## AgBiS2 (P4mm)
GAM results
formation energy from the elements: -0.14 eV per atom
expt.: AgBiS2 (phase not stated): formation enthalpy = -118.6 kJ/mol (298 K, EMF)

## NiPdRu$_{2}$SiGe$_{3}$ (No. 1), P1 order with 50% unlike pairs
PBEsol results
incompressibility: 179 GPa

## Ca$_{3}$SiO (No. 74), +1% uniaxial strain along [100]
HSEsol results
calculated energy band gap: 0.52 eV
expt.: unstrained Ca3SiO (Imma): band gap = 0.87 eV (powder, diffuse reflectance)

## NbCr$_{3}$Cu$_{2}$S$_{8}$ (No. 166)
PBEsol results
density of electronic states g(E) within roughly 0.4 eV on either side of the Fermi level: 0.353 states/eV per atom
DOS spin polarization near E$_{F}$: 14.34 %
Voigt–Reuss–Hill shear modulus: 39.83 GPa
Hill-averaged Young's modulus: 105.2 GPa
c$_{11}$: 169.1 GPa
c$_{12}$: 84.69 GPa

## CH6BF4N3 (R3m), at 1 GPa
HSE06+D3 results
remark: doubtful: the pseudopotential, basis or grid may have caused an error
atomic volume: 8.5 Å3/atom
expt.: CH6BF4N3 (R3m) at ambient pressure: volume = 9.73 Å³/atom (diffraction)

## L12 Ni$_{3}$Pt, spins alternating (111) planes
OFR2 results
density of electronic states g(E) within roughly 0.4 eV on either side of the Fermi level: 1.895 states/eV per atom
maximum atom-resolved spin moment: 0.337 Bohr magnetons
relative energy E$_{rel}$ (FM-initialized state taken as zero): 41.65 meV per Ni atom

## MnNa$_{2}$SiSe$_{4}$ (No. 81), +1% biaxial strain in the (100) plane
HSE06 results
calculated min. direct gap: 2.934 eV
maximum atom-resolved spin moment: 4.425 Bohr magnetons

## PbSiGe6 (I-4), -0.75% biaxial strain in the (110) plane
PBEsol results
density of electronic states g(E) within roughly 0.2 eV on either side of the Fermi level: 0.032 states/eV per atom
E$_{strained}$ − E$_{unstrained}$: 1.199 meV per atom
mean in-plane stress σ$_{∥}$ (positive = tensile): -1.032 GPa

## C10H12Br2CuN4O2 (P-1), at 4 GPa
PBEsol+DMFT results
largest long-lived d-shell local moment in the paramagnetic state: 0.088 Bohr magnetons
largest instantaneous d-shell moment m$_{inst}$: 0.410 Bohr magnetons
m*/m$_{band}$: 1.049

## YCrRh6 (P4/mmm)
r2SCAN results
formation energy from the elements: -0.27 eV per atom

## Pd4In3 (R-3), +2.25% uniaxial strain along [1-100]
PET-OMAD-S (machine-learned potential) results
E$_{strained}$ − E$_{unstrained}$: 0.993 meV per atom
uniaxial stress (tension positive): 0.984 GPa

## Ag$_{2}$RaSiS$_{4}$ (No. 23), +1.2% shear strain between [010] and [001]
PBEsol results
electron effective mass: 0.25 mₑ

## RuNb$_{3}$ (No. 223), +0.5% uniaxial strain along [111]
HSE06 results
calculated energy band gap: 0.00 eV

## Sn$_{2}$Cu$_{2}$AuNi$_{3}$ (No. 38), +1% uniaxial strain along [001]
PBEsol results
density of electronic states g(E) within roughly 0.2 eV on either side of the Fermi level: 0.555 states/eV per atom
E$_{strained}$ − E$_{unstrained}$: 0.383 meV per atom
uniaxial stress (tension positive): 1.092 GPa

## hexagonal Mn3Sn (P63/mmc)
r2SCAN results
magnetic moment: 2.80 μ_B/atom

## MnGeS$_{3}$ (No. 63)
PBEsol results
calculated energy band gap: 0.00 eV

## Co2Pt (P-3m1)
MEAM (force field) results
atomic volume: 12.8 Å3/atom

## CrMo$_{6}$Ta (No. 12), Cmmm order
HSE12s results
calculated energy band gap: 0.00 eV

## BiScCaRaO$_{6}$ (No. 216)
MVS results
electron effective mass: 0.56 mₑ

## HgMgSeTe (R3m)
r2SCAN results
atomic volume: 31.4 Å3/atom

## La$_{2}$C$_{2}$N$_{4}$O (No. 15)
r2SCAN+rVV10 results
remark: doubtful: it includes the strain energy of another functional's geometry
formation energy from the elements: -1.58 eV per atom

## GaLiRh$_{4}$Ge$_{2}$ (No. 123)
SCAN results
remark: doubtful: it includes the strain energy of another functional's geometry
formation energy from the elements: -0.65 eV per atom

## ordered Zr$_{0.5}$Ti$_{0.25}$Hf$_{0.25}$S$_{2}$ (No. 164)
r2SCAN+rVV10 results
atomic volume: 21.8 Å3/atom

## AlMnB (No. 12)
PET-OMat-S (machine-learned potential) results
formation energy from the elements: -0.31 eV per atom